First-principles data

formula  symmetry  case  method  remark  result  measured
α-quartz silica  -  -4.5% biaxial strain in the (0001) plane  PBEsol  -  lowest optical phonon at the zone centre (negative if imaginary) 139.3 cm⁻¹; mean electronic relative permittivity 2.606  unstrained SiO2 (α-quartz, P3121): electronic permittivity 2.4
ZrMoN2  P-6m2  +0.5% biaxial strain in the (0001) plane  PET-OMAD-S (machine-learned potential)  -  energy relative to the unstrained cell 0.997 meV/atom; mean in-plane stress, positive in tension 2.504 GPa  -
Ag3AsSe3  R3c  -  PET-MAD-S 1.6 (machine-learned potential)  -  volume 24.0 Å³ per atom  volume 23.06 Å³/atom (diffraction)
SrAl2Si2  P-3m1  at 1.5 GPa  PBE+D3  -  density of states within about 0.2 eV of the Fermi level 0.118 states/eV per atom  -
Hg3S2Se  P3m1  -  LDA  -  shear modulus (Hill average) 10.85 GPa; Young's modulus (Hill average) 30.89 GPa; elastic constant C11 85.47 GPa; elastic constant C33 93.55 GPa; elastic constant C44 9.47 GPa; Poisson's ratio (Hill average) 0.423  -
NaMgBO3  C2/c  -1% uniaxial strain along [100]  PBE  -  volume 10.2 Å³ per atom  unstrained NaMgBO3 (C2/c): volume 10.02 Å³/atom (295 K, diffraction)
ZrWS4  P-6m2  +2% biaxial strain in the (0001) plane, other dimensions held  PBE+D3(BJ)  -  mean distance to the nearest neighbour 2.501 Å; shortest distance from S to its first shell of neighbours 2.466 Å; longest distance from S to its first shell of neighbours 2.537 Å  -
CuAu-ordered AlGaN2  P-4m2  -  SevenNet-l3i5 (machine-learned potential)  without LO-TO splitting  top optical phonon 703 cm⁻¹  -
Al3PAs2  I-4m2  on the lattice of Ga3PAs2  MACE-MPA-0 (machine-learned potential)  -  shear modulus (Hill average) 37.98 GPa; Young's modulus (Hill average) 99.01 GPa; elastic constant C11 144.1 GPa; elastic constant C12 41.69 GPa; elastic constant C13 67.93 GPa; elastic constant C33 112.7 GPa  -
InGaPSb  I-4m2  -  SCAN  doubtful: it includes the strain energy of another functional's geometry  energy of formation -0.19 eV per atom  -
InAlPAs  P3m1  -  PBE+D3  -  volume 24.5 Å³ per atom  -
In2Ga3As5  R3m  +1% biaxial strain in the (0001) plane  PBEsol  -  energy relative to the unstrained cell 1.880 meV/atom; mean in-plane stress, positive in tension 1.270 GPa  -
indium(I) iodide (InI)  -  nanosheet  LDA  -  mean in-plane Young's modulus of the sheet 14.32 N/m  -
WMoS4  P-6m2  +2.4% biaxial strain in the (0001) plane  MACE-MPA-0+D3(BJ) (machine-learned potential)  -  volume 18.5 Å³ per atom  -
c-silicon  -  -  PBE  -  shear modulus (Hill average) 62.67 GPa; Young's modulus (Hill average) 152.2 GPa; elastic constant C11 153.2 GPa; elastic constant C12 56.81 GPa; elastic constant C44 74.73 GPa  shear modulus 63.7 GPa (300 K, sqrt(C44(C11-C12)/2) from single-crystal constants), Young's modulus 160 GPa (300 K, nominal value), C11 166 GPa (single crystal, 300 K), C12 63.9 GPa (cubic, single crystal, 298 K), C44 80 GPa (single crystal, 300 K)
MgZnSc4O8  F-43m  +2.4% uniaxial strain along [001], other dimensions held  r²SCAN  -  theoretical band gap 4.12 eV  -
ScCuTi2O6  I-42m  -  r²SCAN  doubtful  mean electron mass 1.74 electron masses  -
YLuAl2O6  P-3m1  -  PBEsol  -  volume 11.4 Å³ per atom  -
zinc-blende aluminum phosphide  F-43m  +3% uniaxial strain along [001]  PBEsol  -  lowest optical phonon at the zone centre (negative if imaginary) 427.1 cm⁻¹; mean electronic relative permittivity 8.380; long-wavelength refractive index (mean over directions) 2.895; birefringence (extraordinary less ordinary index) 0.038  unstrained AlP (F-43m): electronic permittivity 7.54; unstrained AlP (zincblende, F-43m): refractive index 3 (300 K)
CsCl-type CsBr  Pm-3m  -2.4% biaxial strain in the (110) plane  PBEsol  -  energy relative to the unstrained cell 5.016 meV/atom; mean in-plane stress, positive in tension -0.905 GPa  -
rubidium tin bromide (RbSnBr3)  Pm-3m  +1% biaxial strain in the (111) plane  r²SCAN  -  hole mass (harmonic mean over directions) 0.060 m_e; energy relative to the unstrained cell 0.533 meV/atom; mean in-plane stress, positive in tension 0.220 GPa  -
Ge3Si2C  P3m1  -  GFN1-xTB (tight binding)  -  bulk modulus 91 GPa  -
MoS2  -  sheet, +1.2% biaxial strain in its plane  RPBE  without LO-TO splitting  top optical phonon 443 cm⁻¹  -
TiVCo2  Pmm2  -1.2% biaxial strain in the (001) plane  LDA  -  density of states within about 0.2 eV of the Fermi level 1.175 states/eV per atom; mean Fermi velocity 2.400 10⁵ m/s  -
BiP6  C2/m  +1% uniaxial strain along [001]  PBEsol  -  volume 18.5 Å³ per atom  -
CuNiSn2  P-3m1  on the lattice of AgNiSn2  r²SCAN+rVV10  -  density of states within about 0.2 eV of the Fermi level 0.416 states/eV per atom; mean Fermi velocity 8.275 10⁵ m/s  -
hcp Cu  P63/mmc  +3% uniaxial strain along [11-20], other dimensions held  PBE  without LO-TO splitting  top optical phonon 229 cm⁻¹  -
t-selenium  -  +1.6% biaxial strain in the (0001) plane  r²SCAN+D3(BJ)  -  volume 27.3 Å³ per atom  unstrained Se (P3121): volume 27.26 Å³/atom (diffraction)
Ta3CN2  Pmm2  -2.4% uniaxial strain along [100]  SCAN  -  density of states within about 0.4 eV of the Fermi level 0.223 states/eV per atom; energy relative to the unstrained cell 14.56 meV/atom; uniaxial stress, positive in tension -16.56 GPa  -
YGaAlN3  Cm  +3% uniaxial strain along [100]  HSE06@PBE  -  theoretical band gap 3.75 eV  -
Ga3P2As  Imm2  +2.4% uniaxial strain along [001]  HSE06@PBE  -  theoretical smallest direct gap 1.685 eV  -
Cs2TlBiBr6  P4/mmm  P4/mmm order with 67% unlike pairs  PBE  -  volume 44.2 Å³ per atom  -